Compound; Symmetry; Case; Method; Remark; Result; experimental value
MgNb2Ni3; P4/mmm; -; PBEsol; -; volume 14 Å³ per atom; -
BaIrAsO6; P312; -; r²SCAN; -; "hole mass (harmonic mean over directions) 1.719 m_e; largest spin moment on one atom 0.953 μB"; -
orthorhombic BeZn3S2Se2; Amm2; -; r²SCAN; -; volume 20 Å³ per atom; -
SnO2; Ibam; -; GW (G0W0 from r²SCAN); -; computed band gap 3.4 eV; SnO2 (P42/mnm): band gap 3.6 eV (0 K)
La2Se3; P-3m1; -; HSE06; -; computed smallest direct gap 2.629 eV; La2Se3 (I-43d): band gap 2.3 eV
CaScTaPt2; I-4m2; -; r²SCAN; -; resistivity times mean free path, ρλ (along c) 19.67 10⁻¹⁶ Ω m²; -
tetragonal Au2AgPd2Sn; P-4m2; -; PBEsol; doubtful: the cell is unstable against strain in DFT; "elastic constant C11 105.0 GPa; elastic constant C12 144.5 GPa; elastic constant C13 100.7 GPa; elastic constant C33 169.8 GPa; elastic constant C44 42.87 GPa"; -
CdHgO2; I-42d; -; LDA; -; computed band gap 0.0 eV; -
orthorhombic GeSiO4; Cmmm; +1.6% biaxial strain in (010), no Poisson relaxation; MN12-SX; -; computed smallest direct gap 4.754 eV; -
rhombohedral BeCd2ZnTe4; R3m; -; r²SCAN; doubtful: two programs disagree under PBEsol; "mean lattice thermal conductivity at 300 K 3.881 W/(m K); mean lattice thermal conductivity at 300 K with a single isotope of each element 3.962 W/(m K)"; -
cubic strontium hexafluoroplumbate(IV); Fm-3m; -; PBEsol; -; Poisson's ratio (Hill average) 0.338; -
hexagonal manganese monogermanide; P6/mmm; -; r²SCAN; -; volume 15 Å³ per atom; -
tetragonal silicon(IV) oxide; I-42d; -; PBEsol; without LO-TO splitting; highest zone-center phonon 1102 cm⁻¹; SiO2 (rutile (stishovite), P42/mnm): highest zone-centre phonon 967 cm⁻¹ (Raman scattering)
hexagonal ZrCuSn; P63mc; +1.5% biaxial strain parallel to (0001); SCAN; doubtful; density of states within about 0.2 eV of the Fermi level 0.302 states/eV per atom; -
PbCdS2; Pmn21; at 1 GPa; PBEsol; -; computed smallest direct gap 0.884 eV; -
monoclinic Cu2In2S3Te; C2; +3.6% shear, axes [100] and [010]; PBEsol; -; "energy relative to the unstrained cell 3.078 meV/atom; shear stress 1.216 GPa"; -
trigonal InAl2BAs4; P3m1; -; GFN1-xTB (tight binding); -; volume 21 Å³ per atom; -
trigonal Sn2SiS2Se4; P3m1; 2 GPa; r²SCAN+D3(BJ); -; lowest optical phonon at the zone centre (negative if imaginary) 25.53 cm⁻¹; -
monoclinic Sr3Ca3GeO8; C2/m; -3% biaxial strain parallel to (001); r²SCAN; -; "energy relative to the unstrained cell 22.71 meV/atom; mean in-plane stress, positive in tension -8.476 GPa"; -
tetragonal aluminum orthoarsenate; I-4; using the AlPO4 cell parameters; PBEsol; -; bulk modulus 25 GPa; unstrained AlAsO4 (low-quartz type, P3121): bulk modulus 36 GPa (single crystal, single-crystal X-ray diffraction in diamond-anvil cell)
orthorhombic SnGe2Pb2; Imm2; -; LDA; -; density of states within about 0.2 eV of the Fermi level 0.160 states/eV per atom; -
rhombohedral Ta2CTe2; R-3m; -; HSE03; -; computed band gap 0.0 eV; -
tetragonal PbSiP2; I-42d; -; PET-OMAD-S (machine-learned potential); -; formation energy 0.0 eV per atom; -
cubic NbRuP; F-43m; -; PBEsol; -; computed smallest direct gap 1.441 eV; -
monoclinic CdSc2In; C2/m; -; HSE06; -; density of states within about 0.4 eV of the Fermi level 0.547 states/eV per atom; -
CsSrCO3F; P-6m2; +0.75% biaxial strain in the (11-20) plane; r²SCAN+D3(BJ)-ATM; -; static dielectric constant 7; -
L12 PtNi3; Pm-3m; -; PBEsol; -; magnetic moment 0.6 μB per atom; "saturation moment per atom 0.38 μB (Cu3Au type (L1_2), ordered, annealed, ordered; extrapolated to 0 K)"
Ga3P2As; Imm2; -; r²SCAN; -; formation energy -0.5 eV per atom; -
tetragonal Hf2PdAu3; P4mm; -; PBEsol; -; volume 18 Å³ per atom; -
monoclinic CsRbAuF6; Cm; +1% biaxial strain parallel to (010); r²SCAN; -; "lattice constant a 11.05 Å; lattice constant b 5.993 Å; density 5.344 g/cm³; mean distance to the nearest neighbour 2.224 Å; shortest distance from Rb to its first shell of neighbours 2.954 Å; strain normal to the (010) plane -0.677 %"; -
GaPO2Se2; P1; -; PBEsol; -; electron effective mass 0.41 electron masses; -
monoclinic Ba2LaSbO6; C2/m; -; PBEsol; -; electron effective mass 0.59 electron masses; -